DFT results

formula & space group & system & method & remark & result & lab value \\
\hline
InGa2AlO6 & R3 & -3% biaxial strain in the (0001) plane & MACE-MPA-0 (machine-learned potential) & - & volume 10.0 Å³ per atom & - \\
ZrGeSi & C2/c, no. 15 & on the lattice of TiGeSi & WC & - & density of states within about 0.2 eV of the Fermi level 0.296 states/eV per atom & - \\
rhombohedral BaTiO3 & - & +2% biaxial strain in the (0001) plane & rigid-ion Morse (force field) & doubtful & volume 13.2 Å³ per atom & unstrained BaTiO3 (R3m): volume = 12.83 Å³/atom (diffraction) \\
Mg2AsO5 & Pnnm, no. 58 & -2% uniaxial strain along [010] & DFT (PBEsol) & - & longest distance from As to its first shell of neighbours 1.712 Å; mean transverse strain 0.513 % & - \\
ScTaO4 & I-4m2 & - & PBE0 & - & calculated smallest direct gap 5.226 eV & - \\
HfMoN2 & P4/mmm, no. 123 & - & DFT (PBEsol) & - & formation energy -1.12 eV per atom & - \\
WMoTe4 & P-6m2, no. 187 & - & rVV10 & without LO-TO splitting & highest zone-center phonon 271 cm⁻¹ & - \\
KSbO2S & P4mm, no. 99 & - & DFT (PBE) & - & density 3.794 g/cm³; mean distance to the nearest neighbour 2.244 Å; lattice constant a 3.833 Å; lattice constant c 6.700 Å; mean distance from the Sb site to its 5 nearest neighbours 2.096 Å & - \\